Computed values

MACE-MPA-0+D3(BJ) (machine-learned potential) gives SiCO$_{4}$ (Cmmm) an energy of formation of -1.1 eV/atom.
DFT-PBEsol predicts that Sc$_{4}$InAlN$_{6}$ (Cm) (+3.6% [100]/[010] shear strain) (remark: doubtful) has a mean electron mass of 0.42 m_e.
PET-OMAD-S+D3(BJ) (machine-learned potential) predicts that a freestanding sheet of SnPtSe$_{4}$ (uniaxially strained in-plane by -1.2%, normal to a shortest lattice vector) has an energy relative to the unstrained cell of 1.080 meV/atom and a uniaxial stress, positive in tension of -0.722 N/m.
DFT-PBE predicts that K$_{2}$WO$_{4}$ (C2/m) (pressurized to 3 GPa) has a hole mass (harmonic mean over directions) of 2.873 m_e.
DFT (r2SCAN) predicts that BiGeSbTe4 (I-4m2) has an energy of formation of 0.0 eV/atom.
PET-OMat-S (machine-learned potential) predicts that TaNbC2 (P-6m2) has a volume of 12 Å³/atom.
DFT-PBE gives InAsO4 (P3121) (remark: doubtful: it includes the strain energy of another functional's geometry) an energy of formation of -1.3 eV/atom. Experiment gives InAsO4 (phase not stated) a formation enthalpy of -233.8 kcal/mol, or -1.69 eV/atom (298 K).
MACE-MPA-0 (machine-learned potential) gives ErS (Fm-3m) (+2.4% uniaxial strain along [001]) (remark: not the ground state) a volume of 21 Å³/atom. Experiment gives unstrained ErS (Fm-3m) a volume of 20.15 Å³/atom (diffraction).
LAK predicts that ordered Si$_{0.5}$Ge$_{0.5}$ (Cm) (remark: doubtful: it includes the strain energy of another functional's geometry) has an energy of formation of 0.0 eV/atom.
r2SCAN+D4 predicts that AgSbSe$_{2}$ (P4/mmm) (uniaxial strain ε = +1.5% along [110]) has a volume of 23 Å³/atom.
PW91 gives wurtzite MgO (P63mc) (at 6 GPa) a mean electron mass of 0.36 m_e.
DFT-PBE predicts that CuZnSn2O6 (R3) has a density of states within about 0.2 eV of the Fermi level of 0.416 states/eV per atom, a spin polarisation near the Fermi level of -99.97 % and a largest spin moment on one atom of 0.622 μB.
DFT-PBE predicts that ScLaInAlO$_{6}$ (R3) has a mean electron mass of 0.45 m_e.
SCAN gives a freestanding sheet of WSe$_{2}$ a theoretical band gap of 0.0 eV.
DFT (r2SCAN) predicts that TaNbO$_{5}$ (Pm) (under biaxial strain of +1.6% in the (001) plane) has a theoretical smallest direct gap of 2.526 eV.
DFT-PBEsol predicts that cubic SrMoO3 (Pm-3m) has a density of 6.218 g/cm³, a mean distance to the nearest neighbour of 2.141 Å, a lattice constant a of 3.955 Å and a mean distance from the Sr site to its 12 nearest neighbours of 2.796 Å. In experiments on it, the density is 6.127 g/cm³ (cubic perovskite, theoretical density) and a = 3.975 Å (perovskite).